{"compound": "TaMo5", "space_group": "P-3m1, No. 164", "method": "r2SCAN", "resistivity times mean free path, ρλ (along c) [10⁻¹⁶ Ω m²]": 7.335}
{"compound": "Y2Sc2Si2N", "space_group": "I4/mmm, No. 139", "method": "AM05", "remark": "doubtful: it includes the strain energy of another functional's geometry", "formation energy [eV/atom]": -1.2}
{"compound": "white tin (Sn)", "system": "+0.5% uniaxial strain along [001]", "method": "GFN1-xTB (tight binding)", "energy relative to the unstrained cell [meV/atom]": 0.408, "uniaxial stress, positive in tension [GPa]": 1.417}
{"compound": "Sr2Ca2Ru4SiGe3", "space_group": "I4mm, No. 107", "method": "MACE-MPA-0 (machine-learned potential)", "remark": "without LO-TO splitting", "highest zone-center phonon [cm-1]": 332}
{"compound": "NiPdIn4", "space_group": "P4/mmm", "method": "r²SCAN+rVV10", "volume [Å³/atom]": 20}
{"compound": "Cs2ZnCl4", "space_group": "I4/mmm, No. 139", "method": "r2SCAN", "remark": "without LO-TO splitting", "highest zone-center phonon [cm-1]": 228}
{"compound": "C3H12GaN", "space_group": "R3m", "method": "HSE06+BSE", "binding energy of the lowest direct exciton [eV]": 2.050, "energy of the lowest bright exciton [eV]": 4.953, "refractive index at 589 nm with excitons": 1.706}
{"compound": "PbHg3ZnS5", "space_group": "R3m", "method": "MS1", "electron effective mass [m_e]": 0.08}
{"compound": "RhO2F6", "space_group": "P-1, No. 2", "system": "at 4 GPa", "method": "r²SCAN+D3(BJ)", "volume [Å³/atom]": 12, "experiment": "RhO2F6 (P-1) at ambient pressure: volume 12.90 Å³/atom (diffraction)"}
{"compound": "SnGe2C", "space_group": "R3m, No. 160", "system": "at 4 GPa", "method": "HSEsol", "volume [Å³/atom]": 18}
{"compound": "LaNi4Ga", "space_group": "Cmmm", "method": "HSE06", "lowest optical phonon at the zone centre (negative if imaginary) [cm⁻¹]": 92.25}
{"compound": "Ba3MoO6", "space_group": "C2/m, No. 12", "system": "+1% biaxial strain in the (010) plane", "method": "PBEsol", "remark": "without LO-TO splitting", "highest zone-center phonon [cm-1]": 741}
{"compound": "YGe2TaO8", "space_group": "I-4m2, No. 119", "method": "HSE06", "remark": "doubtful: it includes the strain energy of another functional's geometry", "formation energy [eV/atom]": -2.5}
{"compound": "Zr2AuZn", "space_group": "P4/mmm", "method": "PET-OMat-S (machine-learned potential)", "bulk modulus [GPa]": 112}
{"compound": "Cs2CrF5", "space_group": "P4/mmm", "method": "HSE06", "computed band gap [eV]": 5.0}
{"compound": "MnFeNi4", "space_group": "Pmmm", "method": "AM05", "magnetic moment [μB/atom]": 1.3}